CHGNet 0.3.0 (machine-learned potential) predicts that tetragonal AgPbSeF (P4/nmm) has a V/N of 21.0 Å³ per atom.
SevenNet-0 (machine-learned potential) predicts that Pb2AlNbO6 (Fm-3m) has a V/N of 12.5 Å³ per atom.
PBEsol gives LiZnPO4 (I-4) (-1% uniaxial strain along [100]) a V/N of 11.8 Å³ per atom. Experimentally, unstrained LiZnPO4 (Cc) has a volume of 11.97 Å³/atom (diffraction).
r2SCAN predicts that trigonal LiScTe2 (P-3m1) has a total (electronic + ionic) dielectric constant of 20.7.